Calculated properties

formula, space group, expt., theory, formation energy from the elements [eV per atom]
orthorhombic silicon disulfide, -, "formation enthalpy -250 kJ/mol, or -0.88 eV/atom (298 K, thermochemical tables)", vdW-DF2, -0.65
BaSm2CuO5, Pnma, -, PBE+D3, -2.69
Mn3B4, Immm, "formation enthalpy -236.4 kJ/mol, or -0.35 eV/atom (orthorhombic, 298 K)", rev-vdW-DF2, -0.42
GdNi, Cmcm, "formation enthalpy -60 kJ/mol, or -0.31 eV/atom (298 K, high temperature calorimetry)", optB86b-vdW, -0.43
cotunnite-type CaH2, Pnma, "formation enthalpy -181.5 kJ/mol (single crystal, 298 K)", optB86b-vdW, -0.67
Ba6Al4(B6O13)(B6O14)(BO3)2, P-1, -, vdW-DF3-opt2, -2.91
potassium dimolybdate, P-1, -, revPBE+D3, -2.02
cadmium indium sulfide, Fd-3m, -, vdW-DF-cx, -0.65
hexagonal yttrium orthoaluminate, P6_3/mmc, "YAlO3 (perovskite, Pnma): formation enthalpy -1813.4 kJ/mol (298 K)", r2SCAN+D4, -3.57
strontium magnesium fluoride, P2_1, -, PBE+D3, -3.76
BiCu3O2(SeO3)2Cl, Pmmn, -, revPBE, -0.67
sodium hydride, Fm-3m, "formation enthalpy -56.3 kJ/mol (rock-salt, 298 K)", SCAN, -0.30
B3 beryllium selenide, -, -, revPBE, -0.76
BaMn2P2, I4/mmm, -, r2SCAN+D4, -1.05
alpha-calcium silicon nitride, -, -, HSE06+D3, -1.47
Cu2MnIn, Fm-3m, -, revPBE, 0.06